Calculated properties

GW (G0W0@r2SCAN) gives Bi2Ti4O11 (C2/c) a calculated least direct gap of 4.16 eV, a quasiparticle weight at valence top of 0.75, a quasiparticle weight at conduction bottom of 0.74, a calculated band gap with spin-orbit coupling of 3.83 eV and a calculated least direct gap with spin-orbit coupling of 4.15 eV. In experiments on it, the optical gap is 3.24 eV (monoclinic, powder, UV-Vis diffuse reflectance).
HSE06 predicts that LiBePO<sub>4</sub> (I-4) has a calculated least direct gap of 9.15 eV and a calculated band gap with spin-orbit coupling of 8.63 eV.
r2SCAN predicts that ZnSbF<sub>5</sub> (P2<sub>1</sub>/c) has a calculated least direct gap of 4.29 eV and a calculated band gap with spin-orbit coupling of 4.26 eV.
HSE06 gives Sc<sub>2</sub>GeS<sub>4</sub> (Pnma) a calculated least direct gap of 1.95 eV and a calculated band gap with spin-orbit coupling of 1.87 eV.
HSE06 predicts that RbZn4As3 (P4/mmm) has a calculated least direct gap of 0.69 eV, a calculated band gap with spin-orbit coupling of 0.59 eV and a calculated least direct gap with spin-orbit coupling of 0.59 eV. Experiment gives it a band gap of 0.58 eV (polycrystal, Arrhenius fit of intrinsic resistivity above 595 K).
HSE06 gives ZnV<sub>2</sub>Te<sub>2</sub>O<sub>10</sub> (P-1) a calculated least direct gap of 3.29 eV, a calculated band gap with spin-orbit coupling of 3.08 eV and a calculated least direct gap with spin-orbit coupling of 3.29 eV.
HSE06 gives MgS (P4<sub>2</sub>/mnm) a calculated least direct gap of 4.49 eV and a calculated band gap with spin-orbit coupling of 4.49 eV.
HSE06 predicts that ZrSe<sub>2</sub>Br<sub>2</sub> (C2/m) has a calculated least direct gap of 1.94 eV and a calculated band gap with spin-orbit coupling of 1.89 eV.
r2SCAN+U gives Cs<sub>2</sub>NaTi<sub>3</sub>F<sub>12</sub> (R-3m) a calculated least direct gap of 1.92 eV.
HSE06 gives ordered RbI<sub>0.6</sub>Br<sub>0.4</sub> (C2/m) a calculated least direct gap of 4.88 eV, a calculated band gap with spin-orbit coupling of 4.56 eV and a calculated least direct gap with spin-orbit coupling of 4.56 eV.
HSE06 predicts that Na<sub>4</sub>PuO<sub>4</sub>(OH)<sub>3</sub>·2H<sub>2</sub>O (P-1) has a calculated least direct gap of 3.70 eV.
HSE06 predicts that Li<sub>2</sub>Pb<sub>3</sub>Br<sub>8</sub> (C2/m) has a calculated least direct gap of 3.74 eV, a calculated band gap with spin-orbit coupling of 3.22 eV and a calculated least direct gap with spin-orbit coupling of 3.22 eV.
HSE06 gives AuNb(PO<sub>4</sub>)<sub>2</sub> (C2/m) a calculated least direct gap of 2.62 eV, a calculated band gap with spin-orbit coupling of 2.25 eV and a calculated least direct gap with spin-orbit coupling of 2.35 eV.
HSE06 predicts that PrDyYb<sub>2</sub>S<sub>6</sub> (P2<sub>1</sub>/m) (remark: 4f levels left out) has a calculated least direct gap of 1.53 eV.
HSE06 predicts that CoTi<sub>2</sub>O<sub>5</sub> (C2/c) has a calculated least direct gap of 3.27 eV.
HSE06 predicts that Ba2MgSeO6 (Fm-3m) has a calculated least direct gap of 2.65 eV and a calculated band gap with spin-orbit coupling of 2.64 eV.
r2SCAN+U+rVV10 gives TlCuBr5 (C2/c) a calculated least direct gap of 0.48 eV and a calculated band gap with spin-orbit coupling of 0.30 eV.
HSE06 predicts that LaScO<sub>2</sub>S (P4mm) has a calculated least direct gap of 4.77 eV and a calculated band gap with spin-orbit coupling of 4.30 eV.
HSE06 gives AgSbF<sub>4</sub> (I4<sub>1</sub>md) a calculated least direct gap of 3.92 eV, a calculated band gap with spin-orbit coupling of 3.50 eV and a calculated least direct gap with spin-orbit coupling of 3.92 eV.
HSE06 gives CsRbSiSe<sub>2</sub>S (C2/m) a calculated least direct gap of 3.56 eV and a calculated band gap with spin-orbit coupling of 3.50 eV.
HSE06 predicts that Ba2ErCu3O6 (P4/mmm) (remark: 4f levels left out) has a calculated least direct gap of 3.07 eV.
HSE06 predicts that C<sub>7</sub>H<sub>7</sub>BrN<sub>2</sub>S (P-1) has a calculated least direct gap of 4.39 eV and a calculated band gap with spin-orbit coupling of 4.32 eV.
HSE06 gives C14H14S2 (P21/c) a calculated least direct gap of 4.23 eV and a calculated band gap with spin-orbit coupling of 4.23 eV.
HSE06 gives BaAgBiS3 (P21/m) a calculated least direct gap of 1.99 eV, a calculated band gap with spin-orbit coupling of 1.36 eV and a calculated least direct gap with spin-orbit coupling of 1.41 eV.